DFT results

SSnU [P4/nmm]
functional: MACE-MPA-0 (machine-learned potential)
lowest optical phonon frequency at Γ (imaginary shown as negative): 57.10 cm⁻¹

NbPt6Sn [P4/mmm]
functional: r²SCAN
incompressibility: 234 GPa

Mg₂Sc₂Ta [I4/mmm]
functional: OFR2
E_f: 0.03 eV atom⁻¹

Ag3Zn6Ga2BO12 [I222]
functional: HSEsol
theoretical direct band gap: 1.560 eV

Mg₂Ni₂Si₃ [C2/m], 4 GPa
functional: r²SCAN
longest Si bond length in the first coordination shell: 2.946 Å
ΔV/V0: -3.073 %

Cs2CuNiCl6 [P-3m1], on the lattice of Rb2CuNiCl6
functional: HSE06
magnetic moment: 0.30 μ_B/atom

LiCrS2 [C2/m], at 3 GPa
functional: PBEsol
magnetic moment: 0.00 μ_B/atom

In₃La₃S₄Se₂ [P1]
functional: PET-OMAD-S (machine-learned potential)
E_f: -1.31 eV atom⁻¹

AlB2-type chromium diboride [P6/mmm]
functional: CHGNet 0.3.0 (machine-learned potential)
atomic volume: 7.5 A^3/atom
experiment: volume 7.82 Å³/atom (diffraction)

NiTa₈ [I4/mmm]
functional: AM05
mean density of states in a window of roughly ±0.2 eV centred on EF: 0.877 states/eV per atom

F₆InTa [R3̄]
functional: PBEsol
remark: doubtful
conduction-band effective mass: 3.28 m0

CsF₁₀P₂Rb₃ [Pmm2]
functional: PBEsol
conduction-band effective mass: 2.09 m0

Ta₃W₂ [C2/m]
functional: PBEsol
atomic volume: 16.7 A^3/atom

Li₃NbSeTe₃ [R3m]
functional: PBEsol
remark: without LO-TO splitting
highest-frequency Γ mode without LO–TO splitting: 393 cm⁻¹

CePd2Al3In5 [Cm]
functional: HISS
mean density of states in a window of roughly ±0.4 eV centred on EF: 0.199 states/eV per atom
spin polarization P close to the Fermi level: -0.13 %
maximum atom-resolved spin moment: 1.013 μB

Zn2SbTi3O8 [R-3m]
functional: optPBE-vdW
theoretical band gap Eg: 0.00 eV

Mg2ZnAl [P4mm]
functional: HSEsol
remark: doubtful: it includes the strain energy of another functional's geometry
total energy with respect to the P63/mmc structure: -34.09 meV/atom

PtS₆V₂ [C2/m], 3 GPa
functional: HSE06+D3(BJ)
mean density of states in a window of roughly ±0.2 eV centred on EF: 0.119 states/eV per atom

Se₄Si₃ [C2/m]
functional: r²SCAN+D3(BJ)
mean density of states in a window of roughly ±0.2 eV centred on EF: 0.294 states/eV per atom

AsGa₂In₂P₃ [Pm]
functional: WC
theoretical direct band gap: 0.206 eV

Mo₂SSe₃ [P3m1]
functional: GFN1-xTB (tight binding)
remark: doubtful: it relaxed to a cell whose proportions differ from the given one's by over 8%
atomic volume: 19.6 A^3/atom

Al₂O₆SnZn [R3]
functional: DD-r²SCANH
theoretical direct band gap: 5.831 eV
median photon energy hν for optical transitions: 14.26 eV

As₃La₄PPd₂Pt₂ [C2], ε_biax = -1% in the (001) plane
functional: r²SCAN
remark: doubtful
E_strain: 3.795 meV/atom

ZrTiSe4 [P2/m]
functional: rev-vdW-DF2
mean density of states in a window of roughly ±0.2 eV centred on EF: 0.224 states/eV per atom

As₂Bi₃SbY₆ [C2/m], 4 GPa
functional: r²SCAN
longest Sb bond length in the first coordination shell: 3.036 Å
ΔV/V0: -5.356 %

3R-silver gallate, uniaxially strained by +1.6% along [0001]
functional: r²SCAN
remark: doubtful
directional harmonic mean hole mass ⟨1/mh*⟩⁻¹: 0.720 m0

barium digermanate [C2/m]
functional: PET-OMat-S (machine-learned potential)
atomic volume: 13.0 A^3/atom

Ge₁₂SiSn [R3m]
functional: PBEsol
E_f: 0.03 eV atom⁻¹

CdHg₂S₅Zn₂ [R3m], 8 GPa
functional: PBEsol
conduction-band effective mass: 0.08 m0

PtSi₃TiW [Amm2]
functional: PET-OMat-S (machine-learned potential)
remark: without LO-TO splitting
highest-frequency Γ mode without LO–TO splitting: 332 cm⁻¹

As₂Te [P3̄m1], uniaxially strained by +1.5% along [11̄00], zero transverse strain
functional: MACE-MPA-0+D3(BJ) (machine-learned potential)
E_strain: 1.636 meV/atom
uniaxial stress (tension positive): 1.413 GPa

AsB₄Mo₁₀P [I422], uniaxially strained by +2% along [100]
functional: HSE06
atomic volume: 12.5 A^3/atom